{"compound": "Mn3AsH", "space_group": "No. 123", "method": "r²SCAN", "ΔE_f [eV per atom]": -0.16}
{"compound": "CsTeSe3", "space_group": "No. 14", "method": "r2SCAN+rVV10", "ΔE_f [eV per atom]": -0.57}
{"compound": "Zr8Sn4CN3", "space_group": "No. 164", "method": "r²SCAN", "ΔE_f [eV per atom]": -1.13}
{"compound": "Li2SiO3", "space_group": "Cmc21", "method": "r2SCAN+rVV10", "ΔE_f [eV per atom]": -2.77, "observed": "formation enthalpy -2.8469 eV/atom (298 K)"}
{"compound": "La3MgN", "space_group": "No. 221", "method": "r²SCAN", "ΔE_f [eV per atom]": -0.71}
{"compound": "Ga7Te10", "space_group": "No. 155", "method": "r²SCAN", "ΔE_f [eV per atom]": -0.41, "observed": "formation enthalpy -958 kJ/mol (relying on a tabulated enthalpy of Ga₂Te₃, at 298 K, by the electromotive force method)"}
{"compound": "Sc2SiAs", "space_group": "Cmcm", "method": "r²SCAN", "ΔE_f [eV per atom]": -1.20}
{"compound": "CsDyS2", "space_group": "P63/mmc", "method": "r2SCAN+rVV10", "ΔE_f [eV per atom]": -2.18}
{"compound": "K3ScSi2O7", "space_group": "No. 194", "method": "PBE0", "ΔE_f [eV per atom]": -2.79}
{"compound": "Sc2TiO5", "space_group": "No. 36", "method": "r2SCAN+U+rVV10", "ΔE_f [eV per atom]": -3.70}
{"compound": "LaCu2Ga2", "space_group": "No. 129", "method": "r²SCAN", "ΔE_f [eV per atom]": -0.48}
{"compound": "La2MgSb4", "space_group": "No. 115", "method": "vdW-DF-cx", "ΔE_f [eV per atom]": -0.85}